magnesium cadmium zinc oxide (MgCdZnO3) (P3m1)
functional: PBEsol
lattice constant a: 3.345 Å
lattice constant c: 16.37 Å

calcium germanide (Ca2Ge) (I4/mmm), +1.5% biaxial strain in the (001) plane
functional: PBE
lattice constant a: 5.174 Å
lattice constant c: 7.170 Å

GaAl2P2As (Cm)
functional: r2SCAN
lattice constant a: 17.04 Å
lattice constant b: 3.917 Å
lattice constant c: 7.836 Å
density: 3.399 g/cm³
mean distance to the nearest neighbour: 2.382 Å
β of the conventional cell: 103.3 °

MgZnO2 (P3m1), N substituting for O (next to 3 Mg and 1 Zn), under +0.8% of biaxial strain in the (0001) plane, 5.56% N
functional: PBE
lattice constant a: 3.326 Å
lattice constant c: 5.157 Å
mean distance from the doped site to its 4 nearest neighbours: 2.031 Å
change in volume per atom: -0.133 %

intermetallic Ca2Mg3In (R-3m), cadmium substituting for magnesium, 1 in every 12 substituted
functional: PBEsol
lattice constant a: 6.023 Å
lattice constant c: 15.07 Å
mean distance from the doped site to its 6 nearest neighbours: 3.009 Å
change in volume per atom: -0.938 %

W2MoN3 (Amm2), under +1% of biaxial strain in the (001) plane ({10-10} on the underlying hexagonal axes)
functional: PBEsol
lattice constant a: 2.890 Å
lattice constant b: 2.875 Å
lattice constant c: 14.70 Å

BiSb3SeTe5 (Cm)
functional: PBE+D3(BJ)
lattice constant a: 7.381 Å
lattice constant b: 4.261 Å
lattice constant c: 19.89 Å

In2PSb (R-3m)
functional: PBE
lattice constant a: 3.995 Å
lattice constant c: 21.58 Å
density: 6.388 g/cm³
mean distance to the nearest neighbour: 2.849 Å
shortest distance between two atoms: 2.765 Å

Al4SbPAs2 (Pm)
functional: PBEsol
lattice constant a: 7.033 Å
lattice constant b: 4.060 Å
lattice constant c: 7.041 Å

W2As3 (C2/m), Si substituting for As (site 2 of 3), 8.33% Si
functional: PBE
lattice constant a: 13.44 Å
lattice constant b: 3.284 Å
lattice constant c: 9.671 Å
mean distance from the doped site to its 4 nearest neighbours: 2.564 Å
change in volume per atom: -0.978 %

Cu3TaSe4 (P-43m)
functional: PBEsol
lattice constant a: 5.594 Å
measured: a = 5.66 Å (powder, X-ray diffraction)

magnesium zinc oxide (Mg5ZnO6) (C2/m), chlorine substituting for oxygen (next to 5 Mg and 1 Zn), 1 in every 12 substituted
functional: PBE
lattice constant a: 16.13 Å
lattice constant b: 3.110 Å
lattice constant c: 5.349 Å
mean distance from the doped site to its 6 nearest neighbours: 2.406 Å
change in volume per atom: 9.407 %

Sr2TiNbO6 (P4/mmm), As substituting for O (next to 2 Ti), 16.7% As
functional: PBE
lattice constant a: 5.713 Å
lattice constant c: 4.648 Å
mean distance from the doped site to its 2 nearest neighbours: 2.324 Å
change in volume per atom: 18.10 %

intermetallic NaBi, thin (110)-oriented layer, approximately 7 Å thick, {100} in cubic notation
functional: PBE
lattice constant a: 4.871 Å
lattice constant b: 4.885 Å
mean distance to the nearest neighbour: 3.412 Å
height between the outermost atoms: 5.484 Å

Ge, substitutional aluminum dopant, 1 in every 32 substituted
functional: PBE
lattice constant a: 5.762 Å
mean distance from the doped site to its 4 nearest neighbours: 2.486 Å
change in volume per atom: 0.129 %

nickel hydride (Ni2H) (R-3m)
functional: PBE
lattice constant a: 2.562 Å
lattice constant c: 12.56 Å
density: 8.260 g/cm³
mean distance to the nearest neighbour: 1.831 Å
shortest distance between two atoms: 1.831 Å

double perovskite Cs2AgInF6 (Fm-3m)
functional: PBEsol
lattice constant a: 9.012 Å
density: 5.467 g/cm³
mean distance to the nearest neighbour: 2.342 Å
shortest distance between two atoms: 2.088 Å

Zn2NCl (P3m1), under +2% of biaxial strain in the (0001) plane (on the ordered crystal's own axes)
functional: PBE+D3(BJ)
lattice constant a: 3.513 Å
lattice constant c: 6.402 Å

copper indium aluminum oxide (Cu2InAlO4) (P-3m1)
functional: PBE
lattice constant a: 3.111 Å
lattice constant c: 11.67 Å

intermetallic CaMg2Bi2 (P-3m1), antimony substituting for bismuth, 1 in every 12 substituted
functional: r2SCAN
lattice constant a: 4.739 Å
lattice constant c: 7.693 Å
mean distance from the doped site to its 7 nearest neighbours: 3.061 Å
change in volume per atom: -0.471 %

potassium gold antimonide (K3Au3Sb2) (R-3m), zinc substituting for gold, 1 in every 12 substituted
functional: PBE
lattice constant a: 6.306 Å
lattice constant c: 21.85 Å
mean distance from the doped site to its 2 nearest neighbours: 2.625 Å
change in volume per atom: -0.645 %

gallium aluminum phosphide (GaAlP2) (P-4m2)
functional: PBE
lattice constant a: 3.895 Å
lattice constant c: 5.502 Å
density: 3.155 g/cm³
mean distance to the nearest neighbour: 2.382 Å
mean distance from P to its 4 nearest neighbours: 2.384 Å

rubidium indium bromide (RbInBr4) (P21/c)
functional: PBEsol
lattice constant a: 7.997 Å
lattice constant b: 7.215 Å
lattice constant c: 7.138 Å
density: 4.207 g/cm³
mean distance to the nearest neighbour: 2.755 Å
β of the conventional cell: 94.74 °

Ti2CO (R-3m), hafnium substituting for titanium, 25% Hf-doped
functional: PBEsol
lattice constant a: 3.069 Å
lattice constant c: 15.23 Å
mean distance from the doped site to its 6 nearest neighbours: 2.233 Å
change in volume per atom: 5.744 %